CaFeNiSi2 (I-4m2) (-3% biaxial strain in the (001) plane) was studied in DFT-LDA, where its density of states within about 0.2 eV of the Fermi level equals 0.453 states/eV per atom. Within DFT-LDA, BaYAgTe3 (Cmcm) is found to have a calculated band gap of 0.56 eV. Within DFT-LDA, intermetallic Ir2Co7Ni (No. 156) (external pressure of 20 GPa) is found to have a magnetic moment of 1.00 μB/atom. Within r²SCAN, Al2As5BGa2 (No. 1) (ordering with P1 symmetry, 63% of pairs unlike) is found to have a formation energy of -0.36 eV/atom. Within HSE, RbAlP (C2/m) (-0.8% uniaxial strain along [010]) is found to have a longest distance from Rb to its first shell of neighbours of 3.963 Å and a mean transverse strain of 0.178 %. Within r²SCAN, CaIrO3-type GeMgO3 is found to have a calculated band gap of 3.61 eV. Measurements on GeMgO3 (Pbca) find an optical gap of 5.68 eV (polycrystal, 295 K, diffuse reflectance). Sn5HgSe6 (tin mercury selenide) (No. 12) was studied in r2SCAN-L (remark: doubtful: it includes the strain energy of another functional's geometry), where its formation energy equals -0.35 eV/atom. intermetallic RhCu4Al5 (No. 12) was studied in r2SCAN+rVV10, where its volume equals 13.8 Å³/atom. intermetallic IrGa4Al (No. 140) (ε_biax = -2.4% in the (001) plane) was studied in r2SCAN+rVV10, where its energy relative to the unstrained cell equals 10.32 meV/atom and its mean in-plane stress, positive in tension equals -4.343 GPa. CaPdAs (calcium palladium arsenide) (No. 187) was studied in SOGGA, where its volume equals 20.3 Å³/atom. Hf3Pt2NiGe3 (hafnium platinum nickel germanide) (No. 156) was studied in GGA-PBEsol, where its lowest optical phonon at the zone centre (negative if imaginary) equals 63.66 cm⁻¹. intermetallic MnRuNi2Al4 (No. 123) was studied in GGA-PBEsol, where its magnetic moment equals 0.27 μB/atom. intermetallic CrPt9Ag2 (No. 123) (alternating spin-up and spin-down (110) planes) was studied in GGA-PBEsol, where its magnetic moment equals 0.00 μB/atom. CO2 (P42/mnm) (started as P42/mnm) was studied in DFT-LDA, where its calculated band gap equals 6.32 eV. Within r²SCAN, ordered SnS0.2Se0.6Te0.2 (No. 160) is found to have a calculated smallest direct gap of 0.280 eV. Within PET-MAD-S 1.6 (machine-learned potential), SrPbF6 (strontium lead fluoride) (No. 148) is found to have a shear modulus (Hill average) of 20.40 GPa, a Young's modulus (Hill average) of 53.73 GPa, an elastic constant C11 of 83.15 GPa, an elastic constant C12 of 34.70 GPa, an elastic constant C13 of 20.23 GPa and an elastic constant C33 of 127.1 GPa. Tl2SnF6 (thallium tin fluoride) (No. 225) was studied in SevenNet-l3i5 (machine-learned potential), where its bulk modulus equals 14 GPa. Ti3PbO (titanium lead oxide) (No. 221) was studied in AM05, where its magnetic moment equals 0.39 μB/atom. HfO4Si (No. 65) was studied in mBJ, where its electron effective mass equals 0.62 m_e. Within mTASK, Cl3I (No. 2) is found to have a hole mass (harmonic mean over directions) of 2.598 m_e. Within revTPSS, CuGeO5Sc2 (No. 156) is found to have a density of states within about 0.2 eV of the Fermi level of 0.361 states/eV per atom, a spin polarisation near the Fermi level of -17.58 % and a largest spin moment on one atom of 0.371 μB. intermetallic Fe5Co2Pd (No. 119) (ε_biax = +0.5% in the (001) plane) was studied in EAM (force field), where its volume equals 11.9 Å³/atom. Nb2AlC (niobium aluminum carbide) (No. 194) (in the Zr2AlC lattice) was studied in HSE, where its bulk modulus equals 71 GPa. Experimentally, unstrained Nb2AlC (P63/mmc) has a bulk modulus of 208 GPa (anvil cell compression). intermetallic Y3FeIn (No. 221) was studied in PET-OMat-S (machine-learned potential), where its bulk modulus equals 50 GPa. intermetallic WNi3 (No. 123) was studied in TPSS, where its density of states within about 0.2 eV of the Fermi level equals 1.367 states/eV per atom and its mean Fermi velocity equals 2.469 10⁵ m/s. B2 ErZn (in the YZn lattice) was studied in GGA-PBEsol, where its calculated band gap equals 0.00 eV. Within MACE-MPA-0 (machine-learned potential), intermetallic Sc3Ru2Ga (No. 123) (ε_biax = +1% in the (001) plane) is found to have a volume of 17.5 Å³/atom. Within rVV10, Hf4SSe9V (No. 156) (in the Hf4ZrSSe9 lattice) is found to have a magnetic moment of 0.07 μB/atom. Within rev-vdW-DF2, ordered TaAlOBr0.5Cl3.5 (No. 1) is found to have a volume of 22.7 Å³/atom. tetragonal CaO3Ti (ε_[001] = -2.25%, uniaxial) was studied in r²SCAN, where its calculated smallest direct gap equals 2.730 eV. In the lab, unstrained CaO3Ti (orthorhombic perovskite, Pnma) shows a smallest direct gap of 3.5 eV (Gamma-Gamma, approximate). Within DFT-LDA, ordered Rb0.5Na2.5As (No. 71) is found to have a volume of 29.6 Å³/atom. D022 Pt3V (No. 139) (alternating spin-up and spin-down (110) planes) was studied in TM, where its magnetic moment equals 0.00 μB/atom. In the lab, Pt3V (I4/mmm) shows a saturation moment per atom of 0.025 μB (4.2 K, high-field magnetization to 150 kOe).